First-principles data

At the r2SCAN+rVV10 level, Cs$_{2}$HgSiTe$_{4}$ (C2, #5) shows a density of 5.19 g/cm³, an energy above competing phases of 11 meV/atom and a cohesive energy of 2.82 eV/atom.

According to r2SCAN+D4, AsPSe$_{3}$ (P2$_{1}$/c, #14) has a shear modulus of 9 GPa and a Young's modulus of 22 GPa.

According to r2SCAN+rVV10, Cs$_{2}$Mg$_{25}$H$_{52}$ (C2/m, #12) has a density of 1.78 g/cm³, an energy above competing phases of 17 meV/atom and a cohesive energy of 2.40 eV/atom.

According to r2SCAN, from the Fermi surface, Y2Ir3Al9 (Cmcm) has a mean plasma frequency of 3.29 eV.

At the r²SCAN level, BaCu4AsS2 (P4/mmm) shows a density of 6.25 g/cm³, an energy above competing phases of 40 meV/atom, a cohesive energy of 3.97 eV/atom and a states at Fermi level of 0.15 per eV per atom.

At the r²SCAN level, MnCr2O4 (Fd-3m) shows an energy of formation of -2.35 eV per atom.

According to HSE, Si$_{2}$Se$_{3}$ (R-3, #148) has a computed band gap of 2.88 eV.

At the r²SCAN level, Sc$_{2}$Hf$_{14}$Ga$_{5}$C$_{10}$Br (P6$_{3}$/mmc, #194) shows a density of 10.60 g/cm³, an energy above competing phases of 27 meV/atom, a cohesive energy of 6.86 eV/atom and a states at Fermi level of 0.22 per eV per atom.

At the r²SCAN level, the (10-10) surface of Sr3Ga2Ge4O14 (P321) shows a surface energy of 1.17 J/m².

According to r2SCANh, Ag$_{16}$Cd$_{7}$PdGe$_{8}$S$_{32}$ (P1, #1) has a volume of 22.9 Å³ per atom.

At the r2SCAN+rVV10 level, CuMgZnTe$_{3}$ (P-1, #2) shows a density of 5.52 g/cm³, an energy above competing phases of 110 meV/atom, a cohesive energy of 2.96 eV/atom and a states at Fermi level of 0.20 per eV per atom.

According to r²SCAN, MgSnAs$_{2}$ (P-4m2, #115) has a volume of 27.5 Å³ per atom.

According to r2SCAN+rVV10, NaAlSiTeSe$_{2}$S (P1, #1) has a shear modulus of 12 GPa and a Young's modulus of 29 GPa.

At the r²SCAN level, PdCdSb (F-43m, #216) shows an energy of formation of -0.37 eV per atom.

At the HSE level, La$_{2}$SnO (I-42d, #122) shows a computed least direct gap of 0.35 eV and a computed band gap with spin-orbit coupling of 0.00 eV.

According to r²SCAN, Mg$_{2}$Te$_{3}$O$_{8}$ (C2/c, #15) has a static permittivity of 14.9.

At the r²SCAN level, MnRhTe$_{4}$ (P2/c, #13) shows a volume of 25.6 Å³ per atom.

According to r²SCAN, ReO (P-3m1, #164) (nonmagnetic calculation) has an energy of formation of -1.13 eV per atom.

At the HSE level, RaSrTa2O7 (Immm) shows a computed band gap of 3.75 eV.

At the r²SCAN level, PbAl2O4 (Pna21) shows a density of 5.07 g/cm³, an energy above competing phases of 38 meV/atom and a cohesive energy of 5.73 eV/atom. In experiments on PbAl2O4 (P21), the density is 5640 kg/m³.

At the r²SCAN level, CrZr2VN4 (P63/mmc) shows a volume of 10.5 Å³ per atom.

According to HSE, Re3TcGa2Al2Si4 (P4mm) has a computed band gap of 0.81 eV.

At the r²SCAN level, Os2B3 (P-6m2) shows a bulk modulus of 355 GPa. Experimentally, Os2B3 (P63/mmc) has a bulk modulus of 397 GPa (powder, synchrotron XRD in a diamond anvil cell to 358 GPa).

According to r2SCAN+rVV10, GeSbS$_{3}$ (R-3, #148) has a volume of 25.6 Å³ per atom.